Computed values

crystal, symmetry, functional, mean atomic volume [Å³ per atom], expt.
rock-salt SnSe, No. 225, PET-MAD-S 1.6 (machine-learned potential), 27.4, volume = 27.27 Å³/atom (diffraction)
Cd3SrF8, No. 221, PET-MAD-S 1.6 (machine-learned potential), 13.7, -
Ga2InSc3N6, No. 8, DFT-PBEsol, 10.8, -
Te-I, -, r2SCAN+D3(BJ), 34.5, volume = 33.99 Å³/atom (diffraction)
HfZr2TiNbN5, Imm2, DFT (r2SCAN), 11.2, -
PbK2P3, No. 166, PET-OMat-S (machine-learned potential), 24.5, -
CsSbO3, Pm-3m, DFT-PBEsol, 14.2, -
Rb4SeS, P4/mmm, optB88-vdW, 41.1, -
Ba2N, No. 166, rev-vdW-DF2, 35.5, "volume = 35.03 Å³/atom (293 K, diffraction)"
MoSrBaO4, No. 107, DFT (LDA), 14.2, -
IrCoTi2Sb2, No. 115, DFT (r2SCAN), 18.1, -
ZrGe2Si3N8, No. 12, DFT (LDA), 9.7, -
FeMn, No. 221, DFT (LDA), 10.3, -
Al2GaCaAs, No. 156, PET-OMat-S (machine-learned potential), 22.4, -
YLaS3, No. 156, DFT-PBEsol, 24.0, -
cubic perovskite TiCaO3, -, DFT (r2SCAN), 11.4, TiCaO3 (Pnma): volume = 11.17 Å³/atom (diffraction)
Pb4Te3Se, Pm-3m, GFN1-xTB (tight binding), 29.2, -
Mo3Ru, Fm-3m, DFT-PBE, 15.4, -
wurtzite ZnO, No. 186, optB88-vdW, 12.2, "volume = 11.90 Å³/atom (293 K, diffraction)"
FeNi, No. 187, DFT-PBE, 11.3, FeNi (P4/mmm): volume = 11.49 Å³/atom (diffraction)
Sb2Se2Te, No. 160, PBE+D3(BJ), 27.7, volume = 28.79 Å³/atom (diffraction)
ferroelectric TaLiO3, -, DFT-PBEsol, 10.6, volume = 10.56 Å³/atom (diffraction)
MgZnHg2Te4, I-4, DFT-PBEsol, 32.4, -
ordered In0.5Al0.5N, No. 166, DFT-PBE, 10.7, -